- LaCoN3 (C2/m): DFT-r2SCAN La-site V_zz -10.3 ×10²¹ V/m², quadrupole asymmetry parameter for lanthanum 0.41, modulus of the lanthanum nuclear quadrupole coupling e²Qq/h 51.4 MHz, position of the highest-frequency peak in the lanthanum NQR spectrum 10.8 MHz, Co-site V_zz 2.90 ×10²¹ V/m², quadrupole asymmetry parameter for cobalt 0.02
- C3H3F3NNaO3S (Pnma): r²SCAN+rVV10 Na-site V_zz 0.95 ×10²¹ V/m², quadrupole asymmetry parameter for sodium 0.55, modulus of the sodium nuclear quadrupole coupling e²Qq/h 2.39 MHz, position of the highest-frequency peak in the sodium NQR spectrum 1.25 MHz, N-site V_zz -6.96 ×10²¹ V/m², quadrupole asymmetry parameter for nitrogen 0.06
- Y₄MgAg₅ (P4/mmm): DFT-r2SCAN average volume per atom 22.8 Å3/atom
- Rb₂La₂CeO₆ (C2/m): DFT-r2SCAN calculated minimum direct energy gap 2.71 eV
- La₂RuPd (Amm2): DFT-r2SCAN λ_dip (reflectance) 400 nm, reflectance at the local minimum of the reflection spectrum 46 %
- LaY₂P (R-3m): r²SCAN+rVV10 first-neighbor distance r(Y–P) 2.75 angstrom, minimum La–La interatomic distance 3.85 angstrom
- Sc4AuSnN2 (P-6m2): DFT-r2SCAN resistivity–mean free path product along the worst axis 119 ×10⁻¹⁶ Ω m²
- LaCrO3 (R-3c): r²SCAN+U bandgap pressure coefficient α_P 5.4 meV/GPa, calculated ∂E_g/∂(ln V) -1.04 eV, calculated slope of the minimum direct gap vs. ln(V/V_0) -1.08 eV, fractional change in magnetic moment per fractional change in volume 0.24, bulk modulus −V(∂P/∂V) 191 GPa [measured: LaCrO3 (Pnma): bulk modulus = 188 GPa (high-pressure neutron powder diffraction at room temperature)]
- C₁₃H₁₁F₆N₄P (P2₁/m): r²SCAN+rVV10 energy separation between the two highest valence bands 0.00 eV
- Y₄S₃ (C2/m): DFT-r2SCAN resistivity–mean free path product along the worst axis 32.8 ×10⁻¹⁶ Ω m²
- Sr3PdAu2 (Cmmm): DFT-r2SCAN reflectivity (450 nm) 43 %, reflectivity (550 nm) 50 %, reflectivity (633 nm) 53 %, reflectivity (650 nm) 53 %
- ScV2Ga4 (I4/mmm): r²SCAN + spin-orbit coupling magnetocrystalline anisotropy coefficient -0.15 MJ/m³, magnetocrystalline energy -0.050 meV per magnetic atom